Pr3Ca2As4Br (R-3m), temperature: 300
functional: r²SCAN+rVV10
relative weight of four-phonon processes in the scattering of heat-conducting phonons at 300 K (r2SCAN Boltzmann transport): 17.2 %
phonon mean free path at 50% cumulative lattice thermal conductivity at 300 K (BTE, r2SCAN): 15.8 nm

D03 CoFe3
functional: r²SCAN
maximum on-site magnetic moment: 2.87 μ_B
volume magnetization μ0M: 2.49 T
absolute DOS spin polarization at EF: 21 %
energy by which FM order is favored over the best competing order: 289 meV per magnetic atom
observed: CoFe3 (phase not stated): saturation magnetisation = 2.504 T (298 K)

Nb2TaLiNa2O6 (P3m1)
functional: r²SCAN
density ρ: 6.84 g/cm3
formation energy ΔEcp relative to the most competing phases: 12 meV per atom
cohesive energy (E_coh): 5.96 eV per atom

NbTa3 (Pm-3n), (111) face
functional: r²SCAN
work function: 3.77 eV

Sn3PbO8 (Immm), (110) face
functional: r²SCAN+rVV10
surface energy σ: 1.53 J/m2

HgTiO3 (mercury titanate) (R-3)
functional: G0W0@r²SCAN (with r²SCAN's spin-orbit coupling added)
theoretical minimum direct band gap (G0W0+SOC): 2.92 eV
theoretical Eg,dir − Eg (G0W0+SOC): 0.02 eV

Bi7TaH2 (C2/m)
functional: r²SCAN
B0: 30 GPa

Ni2BaP8 (Imm2)
functional: r²SCAN
formation energy per atom: -0.38 eV per atom

ZrSiTe (zirconium silicon telluride) (P4/nmm)
functional: r²SCAN+D4
volume: 22.6 Å^3/atom
observed: volume = 21.58 Å³/atom (diffraction)

In2ScS4 (Cmmm)
functional: r²SCAN+rVV10
elastic shear modulus: 33 GPa
Young's modulus: 85 GPa

MgV2B6 (R-3m)
functional: r²SCAN
formation energy per atom: -0.61 eV per atom

Rh3Ru3H4 (R-3m)
functional: r²SCAN
remark: the magnetic order is undecided
maximum on-site magnetic moment: 0.42 μ_B
volume magnetization μ0M: 0.00 T
absolute DOS spin polarization at EF: 0.00 %
energy by which FM order is favored over the best competing order: -3 meV per magnetic atom

Y4Rh3PtSbTe3 (R3m), temperature: 600, bands: hse06, carriers: holes, doping: 19
functional: strained cells' stresses (r²SCAN+rVV10)
longitudinal elastic constant supplied to AMSET: 175 GPa

GdLuO3 (Pba2)
functional: Boltzmann equation in r²SCAN
remark: without scattering by spins
max/min LTC anisotropy at 300 K (DFT-r2SCAN + BTE): 1.00
smallest principal value of the lattice thermal conductivity tensor at 300 K from the Boltzmann transport equation with r²SCAN: 10.05 W/mK
orientationally averaged κ_lat at 300 K from r2SCAN: 10.1 W/mK

AuAgAs2Te2 (P21/c), temperature: 600, bands: hse06, carriers: holes, doping: 19
functional: phonons at Γ and the response to a field (r²SCAN+rVV10)
εs (AMSET input): 26.3
effective polar optical phonon energy ħω_po: 12 meV

AlZnCu2 (P4/mmm)
functional: r²SCAN
bulk resistivity at room temperature: 5.1 micro-ohm cm